Simulation summary

Calculations on TlCr3S5 (C2/m) with HSE yield a theoretical electronic band gap of 1.6 eV. With r²SCAN, we obtain for Gd3CoAl3Si2 (P-62m) a mass density of 6.42 g cm⁻³, a decomposition energy ΔEd (compound minus competing phases) of 16 meV atom⁻¹, an E_coh per atom of 4.77 eV atom⁻¹ and a D(EF) of 0.29 per eV per atom. With the study of a defect in HSE06 (with r2SCAN's lattice and size correction), we obtain for an In_{Ca} center in CaTiGeO5 (C2/c) an EC − ED (HSE06) of 0.74 eV, a defect acceptor charge transition level (CTL) relative to EV from the HSE06 hybrid functional of 3.78 eV and a distance of the deepest charge transition level from the closer band edge, calculated with HSE06 of 0.74 eV. With r²SCAN, we obtain for Cu2MgO4 (I41/amd) a bulk modulus B of 82 GPa. With HSE, we obtain for La4Ti3O12 (R-3) a theoretical electronic band gap of 4.6 eV. In the lab, it shows a band gap of 3.95 eV (powder, diffuse reflectance onset). Calculations on half-Heusler LuPtSb with r2SCAN+rVV10 yield an enthalpy of formation of -1.3 eV atom⁻¹. With HISS, we obtain for CdSc2S4 (Fd-3m) a theoretical HISS band gap of 2.50 eV and a theoretical smallest vertical gap relative to the band gap Eg, both from HISS of 0.00 eV. In experiments on it, the band gap is 2.3 eV (spinel). Calculations on ScGe (Cmcm) with r²SCAN yield a total magnetic moment per atom of 0.0 μB per atom. With DD-r2SCANH with spin-orbit coupling, we obtain for LiTaO2 (P63/mmc) a theoretical electronic band gap of 2.6 eV. With r²SCAN, we obtain for a (11-1) slab of Na2Ca3Si3O10 (C2/c) a γ_surf of 1.1 J/m². With r²SCAN, we obtain for Td-MoTe2 (nonmagnetic calculation) a mass density of 7.03 g cm⁻³, an E_coh per atom of 3.68 eV atom⁻¹ and a D(EF) of 0.163 per eV per atom. As measured, MoTe2 (P63/mmc) has a density of 7.7 g/cm³ and a cohesive energy of 4.05 eV per atom (heats of formation). With GGA-PBEsol, we obtain for La5Bi3 (P63/mcm) a mass density of 8.31 g cm⁻³, a decomposition energy ΔEd (compound minus competing phases) of -6 meV atom⁻¹ and a D(EF) of 1.18 per eV per atom. With the study of adsorption in HSE06 (starting from r2SCAN+rVV10's structures), we obtain for a (100) slab of HgCo(SeCN)4 (I-4) a ΔE_ads(CO) at the HSE06 level of 0.00 eV. Calculations on the (101) surface of La2Ir3Sn5 (Ibam) with r²SCAN (remark: on (101), with the saddle 0.21 eV below the gas) yield a dissociative adsorption barrier of gas-phase H2O (r2SCAN) of 0.00 eV. With G0W0 from r2SCAN (with r2SCAN's spin-orbit coupling added), we obtain for Mg2CdZn2Te5 (I-4m2) a theoretical direct bandgap Eg,dir (G0W0 with SOC) of 2.45 eV and a smallest vertical gap minus band gap by single-shot GW including spin-orbit effects of 0.00 eV. Calculations on MnCo5 (P-3m1) with r²SCAN yield an enthalpy of formation of -0.1 eV atom⁻¹.